Formula, Space group, System, experiment, Theory, Remark, IP [eV]
tantalum pentoxide(010) slab, No. 65, slab thickness = 13.0 Å, -, PBEsol, -, 5.64
bismuth bromide, -, freestanding sheet, -, PBEsol, -, 7.15
ordered Al₀.₅In₀.₂₅Ga₀.₂₅Se, -, freestanding sheet, -, HSE06, doubtful, 6.44
CdPO₃, -, freestanding sheet, -, r2SCAN, -, 7.84
ordered In₀.₅Al₀.₅P₀.₅As₀.₅(11-20) slab, No. 160, slab thickness = 10.3 Å, -, PBE, -, 5.17
beta-silicon nitride(0001) slab, -, slab thickness = 7.3 Å, -, BLYP, -, 5.43
wurtzite CdTe, P63mc, "(11-20) surface, 9.2 Å film", CdTe (F-43m): ionisation energy = 5.7 eV, revPBE+D3(BJ), -, 5.31
ScCu3In2O6, C2/m, "(010) surface, 9.8 Å film", -, PBEsol, -, 4.48
tungsten disulfide, No. 194, "freestanding sheet, 1-layer slab", "WS2 (R3m): ionisation energy = 5.74 eV (film, 1 layer)", LDA, -, 5.95
ordered In₀.₅Ga₀.₅Se, No. 156, "freestanding sheet, 1-layer slab", -, PBE0@PBE, doubtful, 6.68
CuPt-ordered InAlP2, R3m, "(11-20) surface, 6.1 Å film", -, PBE+D3, -, 5.32
SnSi₂Ge₃(100) slab, No. 119, "hydrogen-terminated film, 8.1 Å thick", -, PBE, -, 4.37
Ga2AlN3, Immm, "(010) surface, 8.3 Å film", -, PBEsol, -, 4.59
2H-ScCuO₂(11-20) slab, No. 194, slab thickness = 4.9 Å, -, PBE, -, 4.17
scheelite-type strontium molybdate(001) slab, -, slab thickness = 12.2 Å, -, PBE0@PBE, -, 8.78
rhombohedral aluminum carbide(11-20) slab, No. 166, slab thickness = 6.6 Å, -, LDA, -, 4.96
MgScGaO₄(11-20) slab, No. 160, slab thickness = 4.9 Å, -, r2SCAN, -, 5.79
HfSi₄C₅(100) slab, No. 82, slab thickness = 7.1 Å, -, r2SCAN, -, 5.24
rutile HfO2, P42/mnm, "(001) surface, 8.0 Å film", -, PBE, -, 5.15
Hf2SnS6, C2/m, "sheet, 1 layer", -, HSE06@PBE, -, 7.15
germanium diselenide(010) slab, No. 43, slab thickness = 16.1 Å, -, r2SCAN, -, 6.02
magnesium silicide(110) slab, No. 225, slab thickness = 8.9 Å, -, PBE+D3(BJ), -, 3.78
ordered HgSe₀.₅Te₀.₅(010) slab, No. 26, slab thickness = 7.7 Å, -, PBEsol, -, 4.92
SiSSe, No. 156, "freestanding sheet, 1-layer slab", -, optB88-vdW, doubtful, 6.23
ordered Hg₀.₅Cd₀.₅Se, -, "film with its surfaces parallel to the (11-20) planes, thickness of about 9 Å, with substitution of the outermost Se by S", -, r²SCAN+D3(BJ), -, 5.96
MoTe₄Br, No. 2, "freestanding sheet, 1-layer slab", -, r2SCAN, -, 5.28
ordered Ge₀.₈Si₀.₂(100) slab, No. 12, "hydrogen-terminated film, 11.4 Å thick", -, LDA, doubtful: the cell's symmetry or starting geometry may have kept it from a lower structure, 4.67
ordered W₀.₅Mo₀.₅Se₂, No. 12, "freestanding sheet, thickness of 2 layers", -, PBE+D3(BJ), -, 4.99
boron nitride(110) slab, No. 216, slab thickness = 5.1 Å, -, PBE0@PBE, -, 7.77
GaAl₂P₃(11-20) slab, No. 156, slab thickness = 9.6 Å, -, PBEsol, -, 5.57
BeZn2S3, P3m1, "(11-20) surface, 3.7 Å film", -, LAK, -, 6.72
Al2NP, P3m1, "(11-20) surface, 5.2 Å film", -, PBEsol+D3, -, 5.34